Simulation summary

Q: What does GGA-PBEsol give for tetragonal ordered Hf0.75Ti0.25O2 in I-42m, tetragonal (remark: without LO-TO splitting)?
A: The highest-frequency Γ mode without LO–TO splitting is 737 cm-1.

Q: What does DFT-LDA give for B11 ZrAg in P4/nmm?
A: The density of electronic states g(E) within roughly 0.2 eV on either side of the Fermi level is 0.575 states/eV per atom and the average band velocity magnitude at E_F is 4.904 10⁵ m/s.

Q: What does GGA-PBE give for tetragonal FeB in I41/amd, tetragonal?
A: The density of electronic states g(E) within roughly 0.2 eV on either side of the Fermi level is 0.678 states/eV per atom, the spin polarization P close to the Fermi level is -70.11 % and the max. atomic spin moment m_s is 1.416 Bohr magnetons.
In experiments on FeB (Pnma), the ordered moment is 1.1 μB (for Fe, 4 K, magnetisation).

Task: estimate the GGA-PBE result for cubic CoNiSi in F-43m, cubic.
Answer: total magnetic moment per atom 0.55 μB/atom

Q: What does SevenNet-0+D3(BJ) (machine-learned potential) give for tetragonal CaPbHf2O6 in P4/mmm, tetragonal?
A: The atomic volume is 13.9 Å³/atom.

Q: What does PET-OMat-S (machine-learned potential) give for tetragonal CuZnS2 in P-4m2, tetragonal?
A: The ΔH_f is -0.46 eV per atom.

Q: What does DFT-LDA give for Fe3Ni4Pt in I4/mmm?
A: The ρ is 11.26 g/cm³, the avg. NN distance r_NN is 2.458 Å, the lattice parameter a is 3.523 Å, the lattice parameter c is 14.19 Å and the Ni-site bond length averaged over the 13 nearest neighbours is 2.567 Å.

Q: What does GGA-PBEsol give for a freestanding sheet of ordered ZrSe1.75S0.25?
A: The calculated lowest direct band-gap energy E_dir is 0.919 eV.

Task: estimate the GGA-PBEsol result for rhombohedral AuVCGe in R3m, rhombohedral.
Answer: calculated electronic band gap 0.00 eV

Task: estimate the PBE0@PBE result for hexagonal ordered In0.5Ga0.5S in P63mc, hexagonal.
Answer: calculated electronic band gap 2.56 eV

Q: What does optB86b-vdW give for tetragonal PbCaNb2O6 in P4/mmm, tetragonal?
A: The density of electronic states g(E) within roughly 0.2 eV on either side of the Fermi level is 0.328 states/eV per atom.

Q: What does mBJ give for tetragonal LaLuAl2O6 in I-42m, tetragonal (ε_biax = +3% in the (001) plane)?
A: The calculated lowest direct band-gap energy E_dir is 4.727 eV.

Task: estimate the GGA-PBEsol result for Ag3Cu3Sn2 in Pmm2 (at 10 GPa).
Answer: lattice parameter a 4.390 Å, lattice constant b 5.638 Å, lattice parameter c 4.847 Å, ρ 10.40 g/cm³, avg. NN distance r_NN 2.701 Å and d_min(Ag–first shell) 2.703 Å

Task: estimate the SevenNet-l3i5 (machine-learned potential) result for Sn2GaTaO6 in P4/mmm.
Answer: atomic volume 12.8 Å³/atom

Task: estimate the GGA-PBEsol result for orthorhombic Zr2TiC3 in Immm, orthorhombic.
Answer: calculated electronic band gap 0.00 eV

Task: estimate the rigid-ion Morse (force field) result for orthorhombic ordered Sn0.5Ge0.5O2 in Cmmm, orthorhombic (ε_biax = -0.5% in the (001) plane).
Answer: strain energy E_s 0.800 meV per atom and average in-plane stress (tensile positive) -2.425 GPa

Task: estimate the GGA-PBEsol result for trigonal LaAlO3 in P3m1, trigonal.
Answer: atomic volume 13.0 Å³/atom
In experiments on LaAlO3 (Pm-3m), the volume is 11.08 Å³/atom (diffraction).

Q: What does GGA-PBEsol give for tetragonal Co2HfSi2 in I4/mmm, tetragonal (ε_biax = -2.4% in the (001) plane) (remark: doubtful)?
A: The strain energy E_s is 18.59 meV per atom.

Task: estimate the non-SCC DFTB (tight binding) result for diamond (C) (ε_biax = +1% in the (111) plane).
Answer: atomic volume 5.8 Å³/atom
In experiments on unstrained C (Fd-3m), the volume is 5.67 Å³/atom (303 K, diffraction).

Q: What does GGA-PBE give for PtAu in P-6m2 (+0.75% biaxial strain in the (0001) plane) (remark: doubtful)?
A: The density of electronic states g(E) within roughly 0.2 eV on either side of the Fermi level is 0.523 states/eV per atom.

Task: estimate the Tersoff (force field) result for SiGe in P3m1 (+0.8% biaxial strain in the (0001) plane).
Answer: strain energy E_s 1.681 meV per atom and average in-plane stress (tensile positive) 1.564 GPa

Q: What does HSE06@PBE give for rhombohedral ordered In0.5Ga0.5AlSe3 in R3, rhombohedral (remark: doubtful: the step to a band edge, which was taken from another method's bands, may not hold here)?
A: The calculated electronic band gap is 0.96 eV.

Q: What does GGA-PBEsol give for tetragonal SrS2 in I4/mcm, tetragonal?
A: The static dielectric constant κ is 10.1.

Task: estimate the DFT-LDA result for cubic Fe in Fm-3m, cubic.
Answer: density of electronic states g(E) within roughly 0.2 eV on either side of the Fermi level 1.540 states/eV per atom and average band velocity magnitude at E_F 3.949 10⁵ m/s

Task: estimate the r2SCAN+rVV10 result for rhombohedral CoTi in R-3m, rhombohedral.
Answer: density of electronic states g(E) within roughly 0.2 eV on either side of the Fermi level 0.947 states/eV per atom and average band velocity magnitude at E_F 3.925 10⁵ m/s

Task: estimate the GGA-PBE result for perovskite KNiF3.
Answer: lattice parameter a 4.055 Å, ρ 3.855 g/cm³, avg. NN distance r_NN 2.195 Å, d_min(K–first shell) 2.867 Å and d_max from K to its first coordination shell 2.867 Å
In the lab, KNiF3 (Pm-3m) shows a = 4.001 Å (cubic perovskite, 78 K) and a density of 3.986 g/cm³ (cubic perovskite, 298 K, X-ray density).

Task: estimate the SevenNet-l3i5 (machine-learned potential) result for trigonal ordered Ga0.5Al0.5N in P3m1, trigonal.
Answer: atomic volume 11.2 Å³/atom

Task: estimate the GGA-PBE result for anatase TiO2.
Answer: ΔH_f -3.03 eV per atom
In the lab, TiO2 (I41/amd) shows a formation enthalpy of -939.7 kJ/mol (anatase, 298 K).

Task: estimate the revPBE result for tetragonal SrCoAsO2 in P4/mmm, tetragonal.
Answer: density of electronic states g(E) within roughly 0.2 eV on either side of the Fermi level 1.011 states/eV per atom, spin polarization P close to the Fermi level -47.34 % and max. atomic spin moment m_s 1.447 Bohr magnetons

Q: What does DFT-LDA give for tetragonal HgSnSeTe in P4/mmm, tetragonal?
A: The density of electronic states g(E) within roughly 0.2 eV on either side of the Fermi level is 0.344 states/eV per atom and the average band velocity magnitude at E_F is 7.222 10⁵ m/s.

Task: estimate the GGA-PBE result for Li2AuGa in F-43m.
Answer: lowest Γ-point phonon frequency excluding acoustic modes (imaginary reported as negative) 122.4 cm-1

Task: estimate the PBE+D4 result for BaCu2PBr in I4mm (remark: doubtful: it includes the strain energy of another functional's geometry).
Answer: ΔH_f -0.74 eV per atom